First-principles data

PET-OMat-S (machine-learned potential) run on VAu2 (space group I4/mmm, #139) (remark: not the ground state) finished: elastic constant C44 = 75.50 GPa, Poisson's ratio (Hill average) = 0.362
PBEsol run on SrMgBr2 (space group R-3m, #166) finished: elastic constant C44 = -0.37 GPa
PET-OMAD-S (machine-learned potential) run on xenotime-type LuPO4 finished: elastic constant C44 = 51.26 GPa, Poisson's ratio (Hill average) = 0.253, longitudinal speed of sound in a polycrystal = 5.705 km/s, transverse speed of sound in a polycrystal = 3.280 km/s, elastic Debye temperature = 477.5 K; vs lab value: C44 84.6 GPa (Brillouin scattering), Poisson's ratio 0.31 (Hill average of elastic constants measured by Brillouin scattering), longitudinal speed of sound 6.396 km/s (single crystal, Hill average of earlier measured single-crystal elastic constants), transverse speed of sound 3.35 km/s (as a Hill average, from the elastic constants), Debye temperature 495.1 K (single crystal, from elastic constants)
PET-MAD-S 1.6 (machine-learned potential) run on MgInAlTe4 (space group I-4, #82) finished: elastic constant C44 = 22.94 GPa, Poisson's ratio (Hill average) = 0.262, longitudinal speed of sound in a polycrystal = 3.131 km/s, transverse speed of sound in a polycrystal = 1.779 km/s, elastic Debye temperature = 180.6 K
MACE-MPA-0 (machine-learned potential) run on Sc2PdAl3 (space group R-3m, #166) finished: elastic constant C44 = 62.80 GPa, Poisson's ratio (Hill average) = 0.255, longitudinal speed of sound in a polycrystal = 6.508 km/s, transverse speed of sound in a polycrystal = 3.730 km/s, elastic Debye temperature = 473.7 K
PET-OMAD-S (machine-learned potential) run on CuTlSe2 (space group P-4m2, #115) finished: elastic constant C44 = 28.51 GPa, Poisson's ratio (Hill average) = 0.345, longitudinal speed of sound in a polycrystal = 3.408 km/s, transverse speed of sound in a polycrystal = 1.659 km/s, elastic Debye temperature = 189.4 K
PET-OMAD-S (machine-learned potential) run on ZrAgGa2 (space group P4/mmm, #123) finished: elastic constant C44 = 61.56 GPa, Poisson's ratio (Hill average) = 0.304, longitudinal speed of sound in a polycrystal = 4.542 km/s, transverse speed of sound in a polycrystal = 2.411 km/s, elastic Debye temperature = 311.4 K
SevenNet-0 (machine-learned potential) run on PdCu2Sn4 (space group R-3m, #166) finished: elastic constant C44 = 20.48 GPa, Poisson's ratio (Hill average) = 0.410, longitudinal speed of sound in a polycrystal = 3.357 km/s, transverse speed of sound in a polycrystal = 1.312 km/s, elastic Debye temperature = 160.1 K
SevenNet-l3i5 (machine-learned potential) run on BaCoSiO6 (space group P312) (remark: not the ground state) finished: elastic constant C44 = 26.22 GPa, Poisson's ratio (Hill average) = 0.354, longitudinal speed of sound in a polycrystal = 5.185 km/s, transverse speed of sound in a polycrystal = 2.463 km/s, elastic Debye temperature = 347.1 K
PBEsol run on Hg6SSeTe4 (space group P3m1) finished: elastic constant C44 = 11.48 GPa, Poisson's ratio (Hill average) = 0.364, longitudinal speed of sound in a polycrystal = 2.801 km/s, transverse speed of sound in a polycrystal = 1.295 km/s, elastic Debye temperature = 136.9 K
SevenNet-l3i5 (machine-learned potential) run on ScInSe2 (space group R3m, #160) finished: elastic constant C44 = 7.52 GPa, Poisson's ratio (Hill average) = 0.332, longitudinal speed of sound in a polycrystal = 3.068 km/s, transverse speed of sound in a polycrystal = 1.540 km/s, elastic Debye temperature = 173.5 K
PBEsol run on CdAl4P4Te (space group R3m, #160) finished: elastic constant C44 = 24.17 GPa, Poisson's ratio (Hill average) = 0.306, longitudinal speed of sound in a polycrystal = 5.867 km/s, transverse speed of sound in a polycrystal = 3.099 km/s, elastic Debye temperature = 365.0 K
HSE06 run on Au2Cu3 (space group I4/mmm, #139) (remark: doubtful: the cell is unstable against strain in DFT) finished: elastic constant C44 = 70.92 GPa, Poisson's ratio (Hill average) = 0.413
PET-OMat-S (machine-learned potential) run on SrCuNiP2 (space group I-4m2, #119) finished: elastic constant C44 = 78.27 GPa, Poisson's ratio (Hill average) = 0.231, longitudinal speed of sound in a polycrystal = 5.510 km/s, transverse speed of sound in a polycrystal = 3.260 km/s, elastic Debye temperature = 426.8 K
PET-OMAD-S (machine-learned potential) run on Mg3Ir2RhSi3 (space group P-62m, #189) finished: elastic constant C44 = 78.78 GPa, Poisson's ratio (Hill average) = 0.306, longitudinal speed of sound in a polycrystal = 5.471 km/s, transverse speed of sound in a polycrystal = 2.891 km/s, elastic Debye temperature = 395.1 K
PBEsol run on Cd3HgS2Te2 (space group P3m1) finished: elastic constant C44 = 11.61 GPa, Poisson's ratio (Hill average) = 0.367, longitudinal speed of sound in a polycrystal = 3.321 km/s, transverse speed of sound in a polycrystal = 1.523 km/s, elastic Debye temperature = 165.7 K
MACE-MPA-0 (machine-learned potential) run on Sc3Sb2S (space group P-3m1, #164) finished: elastic constant C44 = 59.97 GPa, Poisson's ratio (Hill average) = 0.249, longitudinal speed of sound in a polycrystal = 4.945 km/s, transverse speed of sound in a polycrystal = 2.859 km/s, elastic Debye temperature = 333.0 K
MACE-MPA-0 (machine-learned potential) run on CaLaPd (space group I4mm, #107) finished: elastic constant C44 = 11.86 GPa, Poisson's ratio (Hill average) = 0.301, longitudinal speed of sound in a polycrystal = 3.085 km/s, transverse speed of sound in a polycrystal = 1.646 km/s, elastic Debye temperature = 176.2 K
PBEsol run on La5YAu4Ga2 (space group I4mm, #107) finished: elastic constant C44 = 23.11 GPa, Poisson's ratio (Hill average) = 0.366, longitudinal speed of sound in a polycrystal = 3.223 km/s, transverse speed of sound in a polycrystal = 1.480 km/s, elastic Debye temperature = 169.7 K
PBEsol run on ordered NbW0.5Mo0.5 (space group Fm-3m, #225) finished: elastic constant C44 = 72.62 GPa, Drude plasma energy (mean over directions) = 8.337 eV, resistivity times mean free path, ρλ (mean over directions) = 6.523 10⁻¹⁶ Ω m², Poisson's ratio (Hill average) = 0.335, longitudinal speed of sound in a polycrystal = 5.537 km/s, transverse speed of sound in a polycrystal = 2.758 km/s
MACE-MPA-0 (machine-learned potential) run on Ti3Mn2Fe (space group P4/mmm, #123) finished: elastic constant C44 = 63.61 GPa, Poisson's ratio (Hill average) = 0.298, longitudinal speed of sound in a polycrystal = 6.596 km/s, transverse speed of sound in a polycrystal = 3.538 km/s, elastic Debye temperature = 498.8 K
PET-OMat-S (machine-learned potential) run on Mo2NiSi2 (space group P4/mbm, #127) finished: elastic constant C44 = 121.8 GPa, Poisson's ratio (Hill average) = 0.305, longitudinal speed of sound in a polycrystal = 6.717 km/s, transverse speed of sound in a polycrystal = 3.556 km/s, elastic Debye temperature = 497.7 K
EAM (force field) run on ZrPt2Ni (space group P4/mmm, #123) (remark: doubtful: it relaxed to a cell whose proportions differ from the given one's by over 8%) finished: elastic constant C44 = 51.24 GPa, Poisson's ratio (Hill average) = 0.380, longitudinal speed of sound in a polycrystal = 4.015 km/s, transverse speed of sound in a polycrystal = 1.767 km/s, elastic Debye temperature = 237.1 K
SevenNet-0 (machine-learned potential) run on BeIn2SiN4 (space group I-42m, #121) finished: elastic constant C44 = 90.62 GPa, Poisson's ratio (Hill average) = 0.298, longitudinal speed of sound in a polycrystal = 6.594 km/s, transverse speed of sound in a polycrystal = 3.537 km/s, elastic Debye temperature = 513.2 K